Computed values

When the (1 1 6) Cu2ThSi2 surface [I4/mmm] is calculated with DFT-r2SCAN, the surface energy γ is 1.53 J m⁻².
We ran DFT-r2SCAN on In2Ba3O6 [I4/mmm] and found that its magnetic moment is 0.00 Bohr magnetons per atom.
We ran DFT-r2SCAN on Yb2C3N6 [R-3c] and found that its formation energy from the elements is -0.74 eV atom⁻¹.
We ran r2SCAN+rVV10 on BiAl2Sb [P-4m2] and found that its magnetic moment is 0.00 Bohr magnetons per atom.
We ran Boltzmann equation in r2SCAN on Ba2InTaO6 [Fm-3m] and found that its Wigner coherence term as a fraction of the total lattice thermal conductivity at 300 K (r2SCAN, Boltzmann transport) is 5.70 %, its ratio of κL in the most conductive direction to that in the least conductive at 300 K (Boltzmann transport, r²SCAN) is 1.00, its κ_lat along the lowest-conductivity axis (T = 300 K, BTE, r²SCAN) is 6.63 W/m·K, its mean relative phonon linewidth at 300 K (BTE, r2SCAN) is 2.09 % and its orientationally averaged κ_lat at 300 K from r2SCAN is 6.63 W/m·K.
We ran r2SCANh on TlCsO2 [P6_3/mmc] (remark: without LO-TO splitting) and found that its highest Γ-point phonon frequency is 428 cm^-1.
We ran DFT-r2SCAN on Bi2InSr [P4/mmm] and found that its average volume per atom is 31.3 Å^3/atom.
When In2Ti2N [P6_3/mmc] is calculated with DFT-r2SCAN, the D_calc is 6.85 g/cm^3, the formation energy with respect to competing phases is 32 meV atom⁻¹, the cohesive energy per atom is 4.73 eV atom⁻¹ and the density of states at the Fermi level is 0.57 per eV per atom.
When LaIr2As2 [P4/nmm] is calculated with DFT-r2SCAN, the electric field gradient Vzz at the As site is -5.69 10²¹ V/m², the arsenic quadrupole asymmetry parameter is 0.00, the ⁷⁵As nuclear quadrupole resonance (NQR) frequency is 21.4 MHz and the ⁷⁵As quadrupole coupling constant is 42.8 MHz.
When TiSi2O6 [P4_2/mnm] is calculated with DFT-r2SCAN, the largest principal value of the r2SCAN BTE lattice thermal conductivity tensor at 300 K is 16.82 W/m·K.
When CuAu-type copper gallium telluride (temperature: 300) is calculated with DFT-r2SCAN, the κL along c at 300 K (r2SCAN-BTE) is 11.96 W/m·K. Experiment gives CuGaTe2 (chalcopyrite, I-42d) a thermal conductivity of 0.064 W/(cm K).
When Ga2Cu2TeS3 [C2] is calculated with DFT-r2SCAN, the ε∞ is 8.52.
We ran DFT-r2SCAN on the (10-12) surface of Ta2Ni3Si [P63/mmc] and found that its surface energy γ is 2.84 J m⁻².
We ran DFT-r2SCAN on Ca4Ni2RuC5 [C2/m] and found that its compression modulus is 88 GPa.
We ran DFT-HSE06 on low-temperature WLa2O6 and found that its magnetic moment is 0.00 Bohr magnetons per atom.
We ran rev-vdW-DF2 on lanthanum tritelluride [Cmcm] and found that its magnetic moment is 0.00 Bohr magnetons per atom.
When the (101) surface of Cd3SiO5 [P4/nmm] is calculated with DFT-r2SCAN, the E_vac − E_VBM is 6.00 eV.
We ran DFT-r2SCAN on SnIn2Na3 [I4_1/amd] and found that its formation energy from the elements is -0.20 eV atom⁻¹.
When aluminum tantalate [Pbcn] is calculated with r2SCAN+rVV10, the compression modulus is 266 GPa.
We ran DFT-PBEsol on MgLa2GeO6 [P2_1/c] and found that its magnetic moment is 0.00 Bohr magnetons per atom.
When the (1 0 1) AlNaSi2N4 surface [I-4] is calculated with DFT-r2SCAN (remark: may be polar), the surface energy γ is 1.90 J m⁻².
When thallium tantalum selenide [I-43m] is calculated with HSEsol, the magnetic moment is 0.00 Bohr magnetons per atom.
When the (10-11) ZnMg2As2 surface [P3m1] is calculated with r2SCAN+rVV10, the surface energy γ is 0.65 J m⁻².
When V4FeGa [C2/m] is calculated with DFT-r2SCAN, the average volume per atom is 13.4 Å^3/atom.
We ran DFT-HSE06 on Bi4O7 [P-1] and found that its magnetic moment is 0.00 Bohr magnetons per atom.
When 3R-Ni7Y2 is calculated with DFT-r2SCAN, the compression modulus is 150 GPa.
We ran DFT-r2SCAN on MnFe3Al4 [P4/mmm] and found that its maximum on-site magnetic moment is 2.98 μ_B, its saturation magnetisation μ_0M_s is 0.06 T, its magnitude of the spin polarisation of the Fermi-level density of states is 14 % and its ferromagnetic stabilization energy relative to the lowest competing magnetic order is -78 meV per magnetic atom.
We ran DFT-r2SCAN on FeMoTa4 [P4/mmm] and found that its average volume per atom is 16.4 Å^3/atom.
When AlCoLiF6 [P4_2nm] is calculated with r2SCAN+U, the compression modulus is 92 GPa.
When Rb2SeCl6 [Fm-3m] is calculated with DFT-r2SCAN, the average volume per atom is 28.4 Å^3/atom. Experimentally, it has a volume of 27.59 Å³/atom (diffraction).
When the (2 1 0) antiperovskite AlLa3N surface is calculated with DFT-r2SCAN, the surface energy γ is 1.04 J m⁻².
When V6CdCu9K2O26 [Pm] is calculated with r2SCAN+U, the D_calc is 4.56 g/cm^3.